First-principles data

At the LDA level, ZrNbMn2 (P4/mmm) shows an average DOS within approximately ±0.2 eV of the Fermi level of 0.901 states/eV per atom and a maximum atom-resolved spin moment of 0.000 μB. At the GGA-PBEsol level, wolframite-type magnesium tungsten oxide (#13) shows a unit-cell edge length a of 4.689 Å, a b lattice parameter of 5.682 Å, a cell length c of 4.933 Å, a mass density of 6.877 g/cc, an average nearest-neighbor distance of 1.882 Å and an angle between the a and c axes of the conventional cell of 90.59 deg. Experiment gives it a = 4.689, b = 5.675, c = 4.928 Å (wolframite, powder x-ray diffraction, on the paper's own axes) and a density of 6.89 g/cm³. At the r²SCAN level, Zr₄C₂SO (#166) shows a mass density of 6.428 g/cc, an average nearest-neighbor distance of 2.361 Å, a unit-cell edge length a of 3.366 Å, a cell length c of 34.51 Å and an average nearest-neighbor distance at the 6-coordinate S site of 2.694 Å. According to GGA-PBEsol, FeCo₂Rh (#62) has an average DOS within approximately ±0.4 eV of the Fermi level of 1.547 states/eV per atom, a spin polarization near the Fermi level of -0.84 %, a maximum atom-resolved spin moment of 2.494 μB and an energy relative to the I-4m2 phase of 16.96 meV/atom.